First-principles data

formula, space group, case, method, result, experimental value
NaMn₂As₂, "I4/mmm, no. 139", -, DFT (r2SCAN), largest atomic moment 3.73 μB; magnetisation 0.00 T; size of the spin polarisation at Fermi level 0.0 %; lead of parallel spins over the best other order -309 meV per magnetic atom, -
Pt3HgZn2, P4/mmm, -, "r²SCAN, intrinsic part, bands filled at 300 K", spin Hall conductivity in r2SCAN 465 ħ/e S/cm; spin Hall conductivity in r2SCAN with the spin along its own flow 63 ħ/e S/cm, -
V4MoO13, P1, no spin, DFT (r2SCAN), formation energy -2.36 eV per atom, -
Hg₂GeTe₄, "I4̄, no. 82", -, r²SCAN+rVV10, theoretical least direct gap 0.43 eV, "band gap 0.4 eV (polycrystal, Goldsmid-Sharp estimate from the measured Seebeck maximum)"
ordered CaAl₂Te₀.₂₅Se₃.₇₅, "P2, no. 3", -, DFT (r2SCAN), volume 25.9 Å³ per atom, -
TiWB2O8, I-4, -, DFT (r2SCAN), volume 7.8 Å³ per atom, -
Mg₅Sb₂Te₂, "P3̄m1, no. 164", -, DFT (r2SCAN), "hole mass in the heaviest direction 1.16 mₑ; density-of-states mass of the holes 0.72 mₑ; holes' distance to the next band at their edge 0.09 eV; holes' least distance to the next band, among the states near their edge 0.00 eV", -
LaBiO₂Te, "I4mm, no. 107", -, HSE06 with spin-orbit coupling, overall share of the conduction edge's spins on one axis in HSE06 50 %; excess of the least direct gap over the band gap with spin-orbit coupling in HSE06 0.16 eV; valley splitting of the valence edge in HSE06 0.000 meV, -